Computed values

Task: estimate the PBEsol result for CuMnO2 [C2/m].
Answer: spin moment of Mn 3.03 μB
Experiment gives it an ordered moment of 3.03 μB (for Mn, 4 K, neutron powder diffraction).

Q: What does LAK give for cubic indium arsenide [F-43m]?
A: The formation energy is -0.5 eV per atom.
When it is measured, the formation enthalpy is -57.8 kJ/mol.

Task: estimate the r2SCAN+rVV10 result for anglesite (PbSO4) [Pnma].
Answer: formation energy -1.6 eV per atom
In the lab, it shows a formation enthalpy of -920 kJ/mol (anglesite, 298 K).

Q: What does rev-vdW-DF2 give for Cs2AgF4 [Cmce]?
A: The volume is 21 Å³ per atom.
When Cs2AgF4 (I4/mmm) is measured, the volume is 21.27 Å³/atom (diffraction).

Task: estimate the BLYP result for CrB-type niobium monoboride.
Answer: formation energy -0.6 eV per atom

Q: What does OFR2 give for hexagonal close-packed technetium?
A: The lattice constant a is 2.728 Å and the lattice constant c is 4.368 Å.
As measured, it has a = 2.74, c = 4.39 Å (hexagonal).

Task: estimate the r2SCAN, corrected for spin-orbit coupling result for Pb4V2O4(Se2O5)(SeO3)4 [Fdd2].
Answer: formation energy -1.3 eV per atom

Task: estimate the HSE06, corrected for spin-orbit coupling result for BaHgS2 [Pmc21].
Answer: theoretical band gap 2.0 eV

Q: What does HSEsol give for rock-salt tantalum carbide [Fm-3m]?
A: The bulk modulus is 367 GPa.
Experiment gives it a bulk modulus of 330 GPa.

Task: estimate the HSE06+D3 result for rock-salt silver(I) fluoride [Fm-3m].
Answer: TO phonon at Γ 184 cm⁻¹
As measured, it has a zone-centre TO phonon of 5.1 THz (NaCl structure).

Q: What does HSE06 give for double hexagonal close-packed lanthanum?
A: The elastic constant C33 is 48.6 GPa, the elastic constant C44 is 13.0 GPa and the elastic constant C66 is 14.0 GPa.

Task: estimate the PBEsol result for rock-salt KCl [Fm-3m].
Answer: isotropic shear modulus 10.0 GPa, isotropic Young's modulus 25.5 GPa, isotropic Poisson's ratio 0.271, elastic constant C11 43.3 GPa, elastic constant C12 6.1 GPa and elastic constant C13 6.1 GPa
In the lab, it shows a shear modulus of 9.4 GPa (sylvite, 298 K, isotropic average), a Young's modulus of 25 GPa (cubic, polycrystal, 293 K), a Poisson's ratio of 0.27 (sylvite), a C11 of 40.3 GPa (single crystal, 300 K, adiabatic) and a C12 of 6.6 GPa (300 K).

Q: What does PBE+D3 give for MnB4 (manganese tetraboride) [P21/c]?
A: The lattice constant a is 5.386 Å, the lattice constant b is 5.326 Å, the lattice constant c is 5.420 Å and the cell angle β is 114.76 degrees.
In the lab, MnB4 (P21/c) shows a = 5.896, b = 5.367, c = 5.503 Å (monoclinic, P2_1/c setting, powder XRD, on the paper's own axes).

Task: estimate the HSEsol result for perovskite KCoF3 [Pm-3m].
Answer: theoretical least direct gap 4.82 eV

Task: estimate the revPBE+D3 result for MnV2O4 [Fd-3m] (remark: D3 may have made this false).
Answer: formation energy -2.0 eV per atom

Q: What does r2SCAN with independent particles and HSE06's gap, where absorption reaches 1 per μm give for CaTa4O11 [P6322] (on the r2SCAN structure) (remark: by direct transitions alone, 0.09 eV above the indirect gap)?
A: The theoretical optical gap is 5.23 eV.
As measured, it has a band gap of 4.4 eV (powder).

Q: What does r²SCAN give for antifluorite potassium selenide [Fm-3m]?
A: The volume is 38 Å³ per atom.
Measurements on it find a volume of 37.69 Å³/atom (diffraction).

Task: estimate the PBEsol result for KYbW2O8 [C2/c].
Answer: volume 13 Å³ per atom

Q: What does r²SCAN give for cubic double perovskite barium magnesium tungstate?
A: The lattice constant a is 8.113 Å.
Measurements on Ba2MgWO6 (Fm-3m) find a = 8.134 Å (295 K, X-ray diffraction).

Q: What does vdW-DF2 give for B1 cesium hydride?
A: The bulk modulus is 10 GPa.
When it is measured, the bulk modulus is 7.6 GPa (X-ray diffraction).

Task: estimate the BEEF-vdW result for beta-NbPt3.
Answer: volume 16 Å³ per atom
In experiments on NbPt3 (P21/m), the volume is 15.35 Å³/atom (diffraction).

Q: What does r2SCANh give for mullite-type Bi2Fe4O9 (remark: in its own antiferromagnetic order)?
A: The magnetic moment is 0.0 μB per atom.

Task: estimate the r2SCAN+rVV10 result for NaNO2 [Imm2].
Answer: theoretical least direct gap 2.98 eV
As measured, it has an optical gap of 3.14 eV (293 K).

Task: estimate the HSE06 result for CrCl2 (chromium(II) chloride) [Pnnm].
Answer: lattice constant a 6.279 Å, lattice constant b 6.938 Å and lattice constant c 3.458 Å
When CrCl2 (Pnnm) is measured, a = 6.621, b = 5.957, c = 3.48 Å (diffraction, on the paper's own axes).

Q: What does vdW-DF3-opt2 give for o-silicon phosphide?
A: The lattice constant a is 3.524 Å, the lattice constant b is 20.567 Å and the lattice constant c is 13.473 Å.
As measured, it has a = 3.526, b = 20.563, c = 13.666 Å (single crystal, 293 K, single-crystal X-ray diffraction, on the paper's own axes).

Q: What does BEEF-vdW give for rock-salt calcium telluride [Fm-3m]?
A: The lattice constant a is 6.454 Å.
When CaTe (Fm-3m) is measured, a = 6.34 Å (rock-salt, 298 K).

Task: estimate the BLYP result for filled skutterudite PrFe4P12.
Answer: isotropic shear modulus 103 GPa, isotropic Young's modulus 244 GPa, isotropic Poisson's ratio 0.178, elastic constant C11 266 GPa, elastic constant C12 56.3 GPa and elastic constant C13 56.3 GPa

Q: What does r2SCAN, corrected for spin-orbit coupling give for IrSn2 [Fm-3m]?
A: The formation energy is -0.3 eV per atom.

Task: estimate the r2SCAN+rVV10 result for andradite (Ca3Fe2Si3O12).
Answer: cohesive energy 6.20 eV per atom

Q: What does LDA give for Li2Pt3B [P4332]?
A: The volume is 13 Å³ per atom.
Experiment gives it a volume of 12.84 Å³/atom (diffraction).

Q: What does PBEsol give for rhombohedral perovskite cesium germanium trichloride?
A: The lattice constant a is 7.504 Å and the lattice constant c is 9.207 Å.

Q: What does MS2 give for rock-salt strontium oxide [Fm-3m]?
A: The lattice constant a is 5.156 Å.
When SrO (Fm-3m) is measured, a = 5.156 Å (cubic).